Within hybrid DFT (HSE06), CdCl2-type CdBr2 (R-3m) is found to have a theoretical least direct gap of 4.19 eV. Experimentally, it has a band gap of 4.47 eV.
Within hybrid DFT (HSE06), cubic rubidium hexabromotellurate(IV) is found to have a theoretical least direct gap of 2.83 eV.
Within hybrid DFT (HSE06), CaGe3Se4 (Pm, monoclinic) is found to have a theoretical least direct gap of 1.01 eV.
LaHI2 (P6_3/mmc, hexagonal) was studied in hybrid DFT (HSE06), where its theoretical least direct gap equals 4.02 eV.
Mn2Mo3O9F4 (P1, triclinic) was studied in r2SCAN+U, where its theoretical least direct gap equals 0.11 eV.
CrV3O6 (R3, rhombohedral) was studied in r2SCAN+U, where its theoretical least direct gap equals 0.82 eV.
Within hybrid DFT (HSE06), BiSb2Se2 (C2/m) is found to have a theoretical least direct gap of 0.50 eV.
La2SnSe3 (P-4m2) was studied in HSEsol, where its theoretical least direct gap equals 0.48 eV, its density equals 6.69 g/cm³ and its energy above competing phases equals 102 meV/atom.
Within hybrid DFT (HSE06), Na3LaSb2 (P2_1/m, monoclinic) is found to have a theoretical least direct gap of 1.50 eV.
Cu2SiS3 (Cmc21) was studied in hybrid DFT (HSE06), where its theoretical least direct gap equals 2.73 eV, its density equals 3.89 g/cm³ and its energy above competing phases equals -32 meV/atom. Measurements on Cu2SiS3 (Cmc21) find a density of 3.81 g/cm³ (high-temperature form). Measurements on Cu2SiS3 (Cc) find a band gap of 2.56 eV (powder).
Within hybrid DFT (HSE06), Rb2PdC2 (P-3m1) is found to have a theoretical least direct gap of 2.42 eV. Experimentally, Rb2PdC2 (P-3m1) has a smallest direct gap of 2.77 eV (powder, diffuse reflectance).
Within hybrid DFT (HSE06), La2Cd3As4 (P3m1) is found to have a theoretical least direct gap of 1.12 eV.